DFT results

Task: estimate the HSE12 result for Pb4Ge3Sn (space group R3m).
Answer: volume 33.0 Å³/atom

Q: What does HSE06 give for MoP (space group Fm-3m) (remark: doubtful: it includes the strain energy of another functional's geometry)?
A: The formation energy is 0.08 eV/atom.

Q: What does PET-OMAD-S (machine-learned potential) give for hexagonal B₂Ta?
A: The volume is 9.0 Å³/atom.
Measurements on B2Ta (P6/mmm) find a volume of 8.93 Å³/atom (diffraction).

Task: estimate the HSE06 result for Au₈Mo (space group I4/mmm).
Answer: formation energy 0.15 eV/atom

Task: estimate the HSE06 result for Sr2In3Sn (space group Cm).
Answer: density of states within about 0.2 eV of the Fermi level 0.343 states/eV per atom

Q: What does HISS+SOC give for AgAu₃Cu₂ (space group P4/mmm) (remark: doubtful: it relaxed to a cell whose proportions differ from the given one's by over 8%)?
A: The density of states within about 0.2 eV of the Fermi level is 0.228 states/eV per atom.

Q: What does r2SCAN+D3(BJ) give for NbS₃TeW (space group P3m1)?
A: The formation energy is -0.89 eV/atom.

Q: What does DD-RSH-CAM give for ordered Ga₀.₅Al₀.₅N (space group Pmmn) (+4.5% shear, axes [010] and [001])?
A: The calculated band gap is 4.02 eV.

Task: estimate the BEEF-vdW result for PbSeS (space group Ima2).
Answer: calculated band gap 0.19 eV

Q: What does r2SCAN give for Pb₂S₃Sn (space group Imm2)?
A: The volume is 26.3 Å³/atom.

Q: What does MACE-MPA-0 (machine-learned potential) give for CaCu₄Sb₂ (space group R-3m)?
A: The volume is 18.7 Å³/atom.

Q: What does LDA give for InRbSe (space group Cmcm)?
A: The lowest optical phonon at the zone centre (negative if imaginary) is 42.84 cm⁻¹.

Task: estimate the HSE06 result for A15 Nb₃Si (space group Pm-3n) ([110] axis strained uniaxially by +0.5%) (remark: doubtful: the cells may differ in a second way, such as a distortion that only some of them made, so their differences needn't come from the stated change).
Answer: density of states within about 0.2 eV of the Fermi level 0.883 states/eV per atom, energy relative to the unstrained cell -3.935 meV/atom and uniaxial stress, positive in tension 0.370 GPa

Q: What does vdW-DF-cx give for BiFS (space group P3m1)?
A: The formation energy is -1.37 eV/atom.

Q: What does mBEEF give for ordered Mg₀.₂Zn₀.₈Se (space group R3m)?
A: The calculated smallest direct gap is 2.204 eV.

Q: What does PET-MAD-S 1.6 (machine-learned potential) give for GaHf₂Zn (space group Fm-3m)?
A: The lowest optical phonon at the zone centre (negative if imaginary) is 134.1 cm⁻¹.

Task: estimate the PBEsol result for Mg₃N₂ (space group R-3c) (uniaxial strain ∥ [0001]: +1%, transverse dimensions constant).
Answer: calculated smallest direct gap 1.196 eV
Experimentally, unstrained Mg3N2 (anti-bixbyite, Ia-3) has a band gap of 2.8 eV.

Task: estimate the PET-OMAD-S (machine-learned potential) result for NaScSe₂ (space group R3m).
Answer: formation energy -1.49 eV/atom

Task: estimate the HSE06 result for cubic antiperovskite Ca₃OSn (+2.25% (110) biaxial strain) (remark: without LO-TO splitting).
Answer: highest zone-center phonon frequency 282 cm-1

Task: estimate the r2SCAN result for AgF₆NaPt (space group P312).
Answer: formation energy -1.84 eV/atom

Task: estimate the HSE06 result for α-PtTi.
Answer: density of states within about 0.2 eV of the Fermi level 0.663 states/eV per atom and mean Fermi velocity 4.411 10⁵ m/s

Task: estimate the SCAN0 result for HgI (space group I4/mmm).
Answer: calculated band gap 2.48 eV
In experiments on it, the band gap is 2.37 eV (at 300 K, by optical absorption, on a single crystal).

Task: estimate the PET-OMAD-S (machine-learned potential) result for MgSnPAs (space group I212121).
Answer: formation energy -0.28 eV/atom

Q: What does M06-SX give for PSi (space group R3m) ([1-100] axis strained uniaxially by +3%)?
A: The calculated smallest direct gap is 2.265 eV.
Measurements on unstrained PSi (Cmc21) find a band gap of 1.71 eV.

Q: What does BLYP give for AgAs₂Ga₃Se₂ (space group P-4m2)?
A: The lowest optical phonon at the zone centre (negative if imaginary) is 35.54 cm⁻¹.

Q: What does HSE06 give for Mn₃Nb₂Sn (space group R-3m)?
A: The density of states within about 0.2 eV of the Fermi level is 0.489 states/eV per atom, the spin polarisation near the Fermi level is -13.83 % and the largest spin moment on one atom is 4.156 μB.

Q: What does HSE06 give for Sn5GeSi3C (space group Cm) (at 0.5 GPa)?
A: The calculated band gap is 0.00 eV.

Q: What does PBEsol give for Ca₂SiTe₄ (space group I-42m) (remark: doubtful: the cell is unstable against strain in DFT)?
A: The elastic constant C11 is 24.82 GPa, the elastic constant C12 is 6.43 GPa, the elastic constant C13 is 4.84 GPa, the elastic constant C33 is 8.37 GPa and the elastic constant C44 is -3.97 GPa.

Task: estimate the r2SCAN result for ordered Hg₀.₇₅Zn₀.₂₅Se₀.₂₅S₀.₂₅Te₀.₅ (space group Amm2).
Answer: highest zone-centre vibration of the computed cell 231.3 cm⁻¹ and energy of mixing from Hg3ZnSe2Te2 and Hg3ZnS2Te2 in the Amm2 structure -3.351 meV/atom

Q: What does SevenNet-l3i5 (machine-learned potential) give for CaMn₂P₂ (space group P-3m1)?
A: The lowest optical phonon at the zone centre (negative if imaginary) is 134.7 cm⁻¹.

Task: estimate the r2SCAN+D3(BJ) result for Cl (space group P21/c) (at 4.5 GPa).
Answer: lowest optical phonon at the zone centre (negative if imaginary) 105.5 cm⁻¹

Task: estimate the WC result for NTi₂Zn (space group Cmcm).
Answer: formation energy -1.30 eV/atom